Simulation summary

compound  symmetry  case  functional  result  lab value
monoclinic AgCuGa2Te2Se2  C2  -  r2SCAN+rVV10  formation energy -0.40 eV/atom  -
tetragonal CuIn3P2S2  P-4m2  -  HSE06 hybrid DFT  computed least direct gap 1.02 eV; computed band gap with spin-orbit coupling 1.01 eV  -
TlSmS2  R-3m  -  r2SCAN+rVV10  formation energy -1.71 eV/atom  -
cubic Sr2AuSb  Fm-3m  -  r2SCAN+rVV10  shear modulus 26 GPa; Young's modulus 64 GPa  -
hexagonal Zr2VMn3  P63/mmc  -  r2SCAN meta-GGA  shear modulus 62 GPa; Young's modulus 148 GPa  -
tetragonal ThOs4B4  P42/n  -  r2SCAN meta-GGA  volume 12.8 Å³/atom  -
triclinic SrV4O10  P-1  -  HSE06 hybrid DFT  formation energy -2.65 eV/atom  -
orthorhombic MnCo5  Cmmm  -  r2SCAN meta-GGA  shear modulus 107 GPa; Young's modulus 269 GPa  -
tetragonal La5Sb4S  I4/m  -  r2SCAN meta-GGA  volume 33.4 Å³/atom  -
NbRhSn  F-43m  (110) surface  r2SCAN meta-GGA  work function 4.30 eV  -
LiBH3  C2/m  -  r2SCAN meta-GGA  bulk modulus 32 GPa  -
double perovskite Ba2CoReO6  -  -  r2SCANh  computed band gap 1.16 eV  -
monoclinic Fe6Ga2Al  C2/m  -  r2SCAN meta-GGA  formation energy -0.12 eV/atom  -
cobalt struvite (NH4CoPO4·6H2O)  -  -  r2SCAN+U+rVV10  density 1.99 g/cm³; energy above competing phases -3 meV/atom  -
orthorhombic Co2Si3  Pcca  -  PBEsol+DMFT at 600 K with a fixed double counting  magnetic ions' share of the states at the poorer edge of the gap by DMFT, taken as 0 if there is no gap or a wide band sets it 0.00 %  -
orthorhombic V3BO6  Pnma  -  r2SCAN+U  bulk modulus 199 GPa  -
TaFeSi2  Pbam  -  r2SCAN meta-GGA  net magnetic moment 0.00 μB/atom  -
orthorhombic CsCu2Cl3  Cmcm  -  GW (G₀W₀@HSE06)  computed band gap 3.99 eV  CsCu2Cl3 (Cmcm): optical gap 4.33 eV (film, 90 K, optical absorption)
hexagonal NaGeN  P63mc  -  HSE06 hybrid DFT  computed least direct gap 3.01 eV; computed band gap with spin-orbit coupling 2.66 eV  -
tetragonal YTh2Si2  P4/mbm  -  the RPA on the volume (on r2SCAN's orbitals)  volume by the RPA 24.82 Å³ per atom  -
spinel cobalt manganite  -  transition: Néel  HSE06 fit to orders  Curie-Weiss temperature by the fit to orders in HSE06 -352 K  -
orthorhombic Bi2Cu4O5  Pnna  -  r2SCAN meta-GGA  density 7.88 g/cm³; energy above competing phases 75 meV/atom; cohesive energy 3.93 eV/atom  -
orthorhombic ScNiSi3  Cmmm  (111) face, treated as non-magnetic  r2SCAN meta-GGA  surface energy 1.57 J/m2  -
monoclinic Na2PdP2O7  C2/c  -  r2SCAN+rVV10  density 3.58 g/cm³; cohesive energy 4.95 eV/atom  -